| Compound | Space group | Case | observed | Method | Remark | Result |
|---|---|---|---|---|---|---|
| 21R-SiC | R3m | -1.6% biaxial strain in the (0001) plane | unstrained SiC (P3m1): volume 10.35 Å³/atom (diffraction) | Vashishta (force field) | - | volume per atom 10.1 Å3/atom |
| monoclinic In2GaP3 | Cm, no. 8 | - | - | MACE-MPA-0 (machine-learned potential) | - | G_Hill 31.83 GPa; Young's modulus (Voigt–Reuss–Hill average) 82.60 GPa; Voigt-Reuss-Hill Poisson ratio ν_VRH 0.297; Vickers hardness predicted by an empirical model 4.807 GPa; v_L (polycrystal) 5.012 km/s; polycrystalline transverse sound velocity 2.691 km/s |
| CsSnI2Br perovskite | P4/mmm | +2% uniaxial strain along [100], other dimensions held | - | DFT (PBEsol) | doubtful | strain energy 2.238 meV/atom |
| monoclinic BaZrAl4Ge4 | P2/m, no. 10 | -1.5% (001) biaxial strain, out-of-plane dimension fixed | - | DFT (PBEsol) | - | N(E) within ~0.2 eV of E_F 0.408 states/eV per atom |
| tetragonal Sr2ZrSnO6 | I4/m, no. 87 | +1.5% (100) biaxial strain, out-of-plane dimension fixed | - | rigid-ion Morse (force field) | - | strain energy 7.127 meV/atom; avg. in-plane stress (+ = tension) 5.319 GPa |
| AuCl | P63mc | - | - | PET-MAD-S 1.6+D3(BJ) (machine-learned potential) | without LO-TO splitting | top zone-centre optical mode 303 cm-1 |
| monoclinic Pb3ZrHf2O9 | Pm, no. 6 | - | - | MACE-MPA-0 (machine-learned potential) | - | wavenumber of the lowest-lying optical phonon at the Brillouin zone centre (negative if imaginary) -39.73 cm-1 |
| MoReS4 | - | sheet | - | DFT (LDA) | - | N(E) within ~0.2 eV of E_F 0.495 states/eV per atom |
| trigonal Pd3P2S8 | P-3m1, no. 164 | ε_biax = -1.5% in the (0001) plane | unstrained Pd3P2S8 (P-3m1): volume 22.54 Å³/atom (diffraction) | PET-OMat-S+D3(BJ) (machine-learned potential) | - | volume per atom 21.3 Å3/atom |
| Li2TaNbO6 | R-3 | +2.4% biaxial strain in the (0001) plane | - | DFT (PBE) | - | average electron effective mass 0.60 m0 |
| GeBi2STe3 | - | freestanding sheet | - | DFT (LDA) | - | orientationally averaged effective hole mass (harmonic average) 0.440 m0 |
| monoclinic Ti4Ta3VC8 | C2/m, no. 12 | -1.2% [001] uniaxial strain | - | DFT (r2SCAN) | - | unit cell dimension a 10.72 Å; unit cell dimension b 6.195 Å; lattice parameter c 5.284 Å; ρ 8.839 g/cm^3; ⟨d_NN⟩ 2.161 Å; shortest bond length from Ta to its first coordination sphere 2.183 Å |